DFT results

ordered CuTe₀.₅Se₀.₅ (space group P6̄m2), biaxially strained by -1% in the (0001) plane; MS2; DOS near EF (about ±0.2 eV): 0.514 states/eV per atom; strain-induced change in total energy: 1.346 meV atom⁻¹; direction-averaged in-plane stress σip (positive for tension): -1.068 GPa
layered α-lithium aluminate, biaxially strained by +0.75% in the (0001) plane; HSE06@PBE; calculated bandgap energy: 8.10 eV
dhcp aluminum (space group P6₃/mmc), [11̄00], [112̄0] shear strain component = +2.25%; PBE (remark: without LO-TO splitting); top zone-centre optical mode: 314 1/cm
TiMoC₂ (space group P3m1); LDA; DOS near EF (about ±0.2 eV): 0.513 states/eV per atom
10H-silicon carbide (space group P3m1), -1% axial strain in the [0001] direction; PBEsol; me*: 0.48 m_e; vs measured: unstrained SiC (phase not stated): electron mass 0.6 m_e
cristobalite-type boron phosphate (space group I4̄); GW (G0W0 from PBE); calculated bandgap energy: 10.47 eV
ScAlO₃ (scandium aluminate) (space group R3c), +1% axial strain in the [11̄00] direction; r2SCAN; mean transverse strain ε_trans: -0.315 %
ZnCd₅S₆ (space group P3m1), biaxially strained by +1% in the (0001) plane; PBEsol; strain-induced change in total energy: 1.433 meV atom⁻¹; direction-averaged in-plane stress σip (positive for tension): 0.960 GPa
Hf (space group Fm-3m); PBEsol; DOS near EF (about ±0.2 eV): 1.433 states/eV per atom; mean magnitude of the group velocity on the Fermi surface: 4.725 10⁵ m/s; total energy relative to the hexagonal close-packed (A3) phase: 68.16 meV atom⁻¹
Hf₂Ba₂P₃F₃ (space group P6̄m2); PBE; mean atomic volume: 24.2 Å^3/atom
AlPS₂Te₂ (space group C2), biaxially strained by -1.5% in the (001) plane; HSE06; calculated bandgap energy: 1.03 eV
L10 NiPt (space group P4/mmm); SCAN; DOS near EF (about ±0.2 eV): 0.872 states/eV per atom; mean magnitude of the group velocity on the Fermi surface: 4.651 10⁵ m/s; spin polarization around the Fermi energy: -54.93 %; max. atomic spin moment ms: 0.968 μB; vs measured: Ni0.5Pt0.5 (alloy, Fm-3m): ordered moment 0.28 μB (for Ni, magnetic diffuse neutron scattering)
MgSiN2 (space group R3m), +3% biaxial strain in the (0001) plane; LDA (remark: without LO-TO splitting); top zone-centre optical mode: 1029 1/cm; vs measured: unstrained MgSiN2 (wurtzite-derived orthorhombic, Pna21): highest zone-centre phonon 1026 cm⁻¹ (powder, Raman)
A-lanthanum oxide, [11̄00], [112̄0] shear strain component = +2.25%; PBE0@PBE; calculated bandgap energy: 6.42 eV; vs measured: unstrained La2O3 (P-3m1): band gap 6.0 eV
Ba2ZrGeO6 (space group Amm2); MACE-MPA-0 (machine-learned potential); ΔEf: -2.82 eV per atom
HfSiO₄ (hafnium silicate) (space group F4̄3m); PBEsol; ΔEf: -2.98 eV per atom; vs measured: HfSiO4 (I41/amd): formation enthalpy -2050 kJ/mol (powder, 298 K, drop solution calorimetry)
MoZrLi₂O₆ (space group R3); MACE-MPA-0 (machine-learned potential); bulk elastic modulus: 99 GPa
wurtzite GaP (space group P63mc), +0.75% biaxial strain in the (0001) plane; PBEsol; me*: 0.17 m_e; vs measured: GaP (F-43m): electron mass 0.254 m_e (n-type, cyclotron mass, B along [100], pulsed-field cyclotron resonance)
TiZrBa₂O₆ (space group P4/mmm), +3% axial strain in the [001] direction; PBEsol (remark: doubtful); me*: 0.66 m_e
LiGePO5 (space group Pnma); CHGNet 0.3.0 (machine-learned potential); mean atomic volume: 10.3 Å^3/atom
CrTaCN (space group P3m1); PBE (remark: doubtful: it includes the strain energy of another functional's geometry); ΔEf: -0.35 eV per atom
4H-germanium carbide, initial symmetry P63mc, configuration 1; TPSS (remark: doubtful: it includes the strain energy of another functional's geometry); energy difference ΔE with respect to the R3̄m phase: -109.8 meV atom⁻¹
VNb₂Ti₂N₅ (space group R3m); LDA; mean atomic volume: 9.4 Å^3/atom
AlB2-type TaB2 (space group P6/mmm); PBE; mean atomic volume: 9.1 Å^3/atom; vs measured: volume 8.98 Å³/atom (diffraction)
ordered NbAs₀.₅P₀.₅ (space group Imm2), +2% biaxial strain in (001), no Poisson relaxation; TPSS (remark: doubtful); DOS near EF (about ±0.2 eV): 0.186 states/eV per atom
rock salt magnesium selenide; PET-OMAD-S+D3(BJ) (machine-learned potential); mean atomic volume: 19.4 Å^3/atom
Pb₂ZrTiO₆ (PZT 50/50) (space group Pmm2), input geometry: Pmm2, No. 25; SevenNet-l3i5+D3(BJ) (machine-learned potential) (remark: without LO-TO splitting); top zone-centre optical mode: 701 1/cm
ordered GaTe₀.₅Se₀.₅, ultrathin sheet; r2SCAN (remark: doubtful); CBM depth below vacuum: 4.05 eV
HgZn5Te6 (space group Cm), -3% biaxial strain in the (100) plane; PET-MAD-S 1.6+D3(BJ) (machine-learned potential); strain-induced change in total energy: 16.65 meV atom⁻¹; direction-averaged in-plane stress σip (positive for tension): -3.138 GPa
Pb₄S₂SeTe (space group Pm), biaxially strained by +1.5% in the (100) plane; PBE (remark: doubtful: the gap is so narrow that the bands may be inverted); me*: 0.33 m_e
WZ indium phosphide, +3% axial strain in the [0001] direction; PBE; a-axis length: 4.179 angstrom; c lattice constant: 7.103 angstrom; crystallographic density Dx: 4.507 g/cm³; mean nearest-neighbour distance: 2.584 angstrom; smallest first-neighbour distance of phosphorus: 2.584 angstrom; first-shell P bond distance (max.): 2.627 angstrom; vs measured: InP (P63mc): a = 4.142, c = 6.801 Å (nanostructure, X-ray diffraction); unstrained InP (cubic, F-43m): density 4.81 g/cm³ (300 K)
SrCaNb2O6 (space group Imm2); r2SCAN; crystallographic density Dx: 5.333 g/cm³; mean nearest-neighbour distance: 2.117 angstrom; a-axis length: 5.656 angstrom; cell length b: 7.941 angstrom; c lattice constant: 5.678 angstrom; avg. NN distance at the Nb site (6 neighbors): 2.028 angstrom